Simulation summary

Calculations on In7As3Bi4 (R3m) with PET-OMAD-S (machine-learned potential) yield an atomic volume of 33.5 A^3/atom. Calculations on Mg₂TiSiN₄ (Pm, No. 6) with SevenNet-l3i5 (machine-learned potential) yield an atomic volume of 11.7 A^3/atom. Calculations on Sn₃C₄ (C2/m, No. 12) with DFT (r2SCAN) yield an atomic volume of 14.8 A^3/atom. With rev-vdW-DF2, we obtain for TlOBr (Pmmn, No. 59) an atomic volume of 23.5 A^3/atom. Calculations on InGaO3 (Cmc21) (+2% biaxial strain in the (010) plane) with SevenNet-l3i5+D3(BJ) (machine-learned potential) yield an atomic volume of 13.0 A^3/atom. Measurements on unstrained InGaO3 (P63/mmc) find a volume of 11.42 Å³/atom (diffraction). With GFN1-xTB (tight binding), we obtain for HfZr₂NbS₈ (C222, No. 21) an atomic volume of 22.3 A^3/atom. Calculations on LaTaO₄ (I4₁/amd, No. 141) with MACE-MPA-0 (machine-learned potential) yield an atomic volume of 16.8 A^3/atom. When LaTaO4 (Cmc21) is measured, the volume is 13.61 Å³/atom (diffraction). Calculations on La₂FeScSe₆ (Fm-3m, No. 225) with CHGNet 0.3.0 (machine-learned potential) yield an atomic volume of 23.2 A^3/atom. With BLYP, we obtain for TaW4Mo5 (P4/mmm) an atomic volume of 16.7 A^3/atom. With DFT-PBEsol, we obtain for Nb₅B₆ (Cmmm, No. 65) (+0.5% [010] uniaxial strain) an atomic volume of 10.6 A^3/atom. Calculations on AlNi₂Cu₅ (C2/m, No. 12) with DFT-PBEsol yield an atomic volume of 11.3 A^3/atom. With PET-OMAD-S (machine-learned potential), we obtain for ZrPd₆Ga (Amm2, No. 38) (under biaxial strain of +0.5% in the (001) plane) an atomic volume of 15.1 A^3/atom. With r2SCAN+rVV10, we obtain for GeSbTe₃ (R3m, No. 160) (under biaxial strain of +4.5% in the (0001) plane) an atomic volume of 30.4 A^3/atom. With HSE06+D3, we obtain for InGa7Se5S3 (P3m1) (at 3 GPa) an atomic volume of 22.3 A^3/atom. Calculations on CoNi₃ (P-6m2, No. 187) with N12 yield an atomic volume of 10.4 A^3/atom. With HISS, we obtain for rocksalt NpAs an atomic volume of 24.5 A^3/atom. As measured, it has a volume of 24.67 Å³/atom (diffraction). Calculations on ordered Hf₀.₇₅Zr₀.₂₅O₂ (P-4m2, No. 115) (under biaxial strain of -3% in the (110) plane) with MACE-MPA-0 (machine-learned potential) yield an atomic volume of 10.8 A^3/atom. Calculations on CdAlAsTe (R3m, No. 160) with HSE12 yield an atomic volume of 28.0 A^3/atom. Calculations on BaCa₂NP (P4/mmm, No. 123) (under an applied pressure of 3 GPa) with DFT (r2SCAN) yield an atomic volume of 23.5 A^3/atom. Calculations on ordered Al₀.₅In₁.₅Ge₂O₇ (R-3m, No. 166) with MACE-MPA-0 (machine-learned potential) yield an atomic volume of 10.6 A^3/atom. Calculations on SrSn₃Ti₄O₁₂ (Amm2, No. 38) (-0.5% [010] uniaxial strain) with DFT-PBEsol yield an atomic volume of 13.0 A^3/atom. Calculations on MgZrN2 (P3m1) with vdW-DF3-opt1 yield an atomic volume of 12.6 A^3/atom. With DFT-PBEsol, we obtain for beta-MnO2 (P42/mnm) an atomic volume of 9.0 A^3/atom. As measured, it has a volume of 9.30 Å³/atom (diffraction). With DFT-PBEsol, we obtain for ordered CuIn₀.₂₅Ga₀.₂₅Al₀.₅S₂ (Amm2, No. 38) (-2% [100] uniaxial strain) an atomic volume of 18.7 A^3/atom. With DFT-PBEsol, we obtain for Li3VS3Te (R3m) (remark: doubtful) an atomic volume of 27.0 A^3/atom. With MACE-MPA-0 (machine-learned potential), we obtain for TiRu₂MoN₄ (P3m1, No. 156) an atomic volume of 9.7 A^3/atom. Calculations on Cu₄Al (R-3m, No. 166) with EAM (force field) yield an atomic volume of 12.4 A^3/atom. Calculations on ordered WAl₀.₅In₀.₅S₄ (Cm, No. 8) with DFT-PBEsol yield an atomic volume of 18.9 A^3/atom. Calculations on ordered Mg₁.₅Zn₀.₅PbS₂Se (P1, No. 1) (under biaxial strain of +1.5% in the (001) plane) with PET-OMat-S (machine-learned potential) yield an atomic volume of 27.4 A^3/atom. With DFT (r2SCAN), we obtain for MgHf3Ir2NiIn2 (Amm2) an atomic volume of 17.9 A^3/atom. Calculations on Mg₂Pd₂Ga (Immm, No. 71) with DFT (r2SCAN) yield an atomic volume of 17.3 A^3/atom. With hybrid DFT (HSE06), we obtain for PtSbS (P2₁3, No. 198) (under an applied pressure of 4 GPa) an atomic volume of 19.3 A^3/atom.